Computed values

Formula  Space group  System  Theory  Volume [A^3/atom]  measured
cubic In₃ScN₄  Pm3̄m  -  PBEsol  12  -
trigonal Ge₅Si  P3m1  under biaxial strain of +2.25% in the (112̄0) plane  Tersoff (force field)  23  -
half-Heusler BiNiSc  F4̄3m  -  LDA  19  -
monoclinic Al₂CuPt  P2/m  -  PBE  14  -
cubic SrF₂  Fm3̄m  -  PBEsol  16  volume 16.26 Å³/atom (diffraction)
cubic ZnBa₂TeO₆  Fm3̄m  -  PET-OMAD-S (machine-learned potential)  14  -
hexagonal Pd₅Sr  P6/mmm  -  PBEsol  18  volume 18.37 Å³/atom (diffraction)
rock-salt PbSe  Fm3̄m  ε_[001] = +3.6%, uniaxial  PBE  31  unstrained PbSe (Fm-3m): volume 28.45 Å³/atom (120 K, diffraction)
fluorite-type Ga₂Au  -  -  PBE  20  volume 18.57 Å³/atom (diffraction)
TaN  P63/mmc  -  r2SCAN  11  volume 9.89 Å³/atom (diffraction)
orthorhombic CaGe  Cmcm  -  PBE  25  -
c-BP  -  ε_[111] = +0.5%, uniaxial  PBE+D3(BJ)  11  unstrained BP (F-43m): volume 11.77 Å³/atom (diffraction)
tetragonal Al₂OsRu  P4/mmm  -  PBEsol  13  -
B2 AlTi  Pm3̄m  -  WC  16  -
tetragonal OsO₂  P4₂/mnm  under biaxial strain of +2% in the (001) plane  PBEsol  11  unstrained OsO2 (P42/mnm): volume 10.75 Å³/atom (diffraction)
trigonal ZnMgSSe  P3m1  under biaxial strain of -0.5% in the (0001) plane  WC  23  -